PBE+D3(BJ) predicts that rhombohedral GaInTe₂ (R3m) has a cell volume per atom of 32 Å³ per atom. MACE-MPA-0 (machine-learned potential) predicts that LaGaO3 (Pm-3m) (at 6 GPa) has a cell volume per atom of 12 Å³ per atom. Experimentally, LaGaO3 (Pnma) at ambient pressure has a volume of 11.78 Å³/atom (diffraction).